Computed values

compound & symmetry & method & remark & result & measured \\
\hline
takedaite (tricalcium borate) & - & DFT (r2SCAN) & - & 1D u_rms(Ca) at 298 K 0.088 Å; 1D u_rms(B) at 298 K 0.084 Å; 1D u_rms(O) at 298 K 0.100 Å & - \\
potassium orthotungstate & C2/m, monoclinic & DFT (r2SCAN) & without LO-TO splitting & top zone-centre optical mode 942 cm^-1 & highest zone-centre phonon 927 cm⁻¹ (powder, Raman spectroscopy) \\